Computed values

B2 CoAl [Pm-3m], -1% uniaxial strain along [001] by GGA-PBEsol => density of states within about 0.2 eV of the Fermi level 0.404 states/eV per atom, Drude plasma energy (mean over directions) 4.067 eV, Drude plasma energy (in the basal plane) 4.102 eV, Drude plasma energy (along c) 3.998 eV, resistivity times mean free path, ρλ (mean over directions) 16.70 10⁻¹⁶ Ω m², resistivity times mean free path, ρλ (in the basal plane) 16.14 10⁻¹⁶ Ω m²
cubic BeTe [No. 216] by LDA => calculated band gap 1.74 eV [experiment: band gap = 2.8 eV]
hexagonal WC, +2.25% biaxial strain in the (10-10) plane by revPBE => volume 11.0 Å³ per atom [experiment: unstrained WC (P-6m2): volume = 10.32 Å³/atom (diffraction)]
ZnO [F-43m], +1.5% biaxial strain in the (111) plane by HSE06@PBE => calculated smallest direct gap 2.365 eV [experiment: unstrained ZnO (zinc blende, F-43m): band gap = 3.27 eV]
orthorhombic MoPt2 [No. 71] by GGA-PBEsol => volume 14.9 Å³ per atom [experiment: volume = 15.06 Å³/atom (diffraction)]
w-BN [P63mc], -1.2% biaxial strain in the (10-10) plane by non-SCC DFTB (tight binding) => energy relative to the unstrained cell 4.329 meV/atom, mean in-plane stress, positive in tension -9.383 GPa
cubic CdPb3 [No. 221] by WC (remark: doubtful) => density of states within about 0.4 eV of the Fermi level 0.508 states/eV per atom
cubic WRuSi [No. 216] by GGA-PBEsol (remark: without LO-TO splitting) => top optical phonon 319 cm⁻¹
tetragonal InAl2BN4 [No. 111], +2% uniaxial strain along [001], other dimensions held by GLLB-SC => calculated smallest direct gap 3.365 eV
tetragonal CaZnO2 [No. 141] by GGA-PBEsol => energy of formation -2.19 eV per atom
trigonal TiSiC2 [No. 156], +0.75% uniaxial strain along [11-20] by LDA (remark: doubtful: the k-points may have missed a band edge, or a crossing of bands) => mean electron mass 0.28 electron masses
zinc blende BeSe [No. 216], at 3 GPa by TASK => calculated smallest direct gap 6.477 eV [experiment: BeSe (zincblende, F-43m) at ambient pressure: smallest direct gap = 5.5 eV (direct gap at zone centre)]
LiNi2Sn [Fm-3m] by GGA-PBEsol => density of states within about 0.2 eV of the Fermi level 0.606 states/eV per atom, mean Fermi velocity 5.362 10⁵ m/s, shear modulus (Hill average) 29.17 GPa, Young's modulus (Hill average) 81.26 GPa, elastic constant C11 131.6 GPa, elastic constant C12 123.7 GPa
ZrWTi2C4 [I-4m2] by r²SCAN => calculated band gap 0.00 eV
SrGaGeH [P3m1], +2% biaxial strain in the (0001) plane by GGA-PBEsol => elastic Debye temperature 343.9 K
rock-salt SrO [Fm-3m], +1% biaxial strain in the (111) plane, other dimensions held by GW (G0W0@PBE) => calculated band gap 4.88 eV [experiment: unstrained SrO (Fm-3m): band gap = 5.8 eV]
rhombohedral GaAlN2 [No. 160] by revPBE+D3(BJ) => volume 10.9 Å³ per atom
zinc-blende GaAs [F-43m], -1.5% uniaxial strain along [001] by PBE0 => calculated smallest direct gap 1.896 eV [experiment: unstrained GaAs (zincblende, F-43m): band gap = 1.4 eV]
fluorite-type PtGa2 [Fm-3m], +3.38% shear strain between [110] and [001] by GGA-PBEsol => resistivity at 300 K 11.3 μΩ cm [experiment: unstrained PtGa2 (Fm-3m): resistivity = 19.05 μΩ cm (single crystal, 293 K, four-probe)]
rutile-type RuO2, +1.5% biaxial strain in the (001) plane by r²SCAN => density of states within about 0.2 eV of the Fermi level 0.525 states/eV per atom, energy relative to the unstrained cell 6.240 meV/atom, mean in-plane stress, positive in tension 6.238 GPa
L21-TiNi2Al by r²SCAN => volume 12.5 Å³ per atom
zinc-blende SiGe [F-43m] by GGA-PBEsol => volume 21.3 Å³ per atom
tetragonal CsO2, +3% biaxial strain in the (110) plane, other dimensions held by r²SCAN+SOC => density of states within about 0.2 eV of the Fermi level 2.272 states/eV per atom, mean Fermi velocity 0.798 10⁵ m/s
cubic SrF2, +1.5% biaxial strain in the (110) plane by GGA-PBEsol => energy relative to the unstrained cell 2.227 meV/atom, mean in-plane stress, positive in tension 1.790 GPa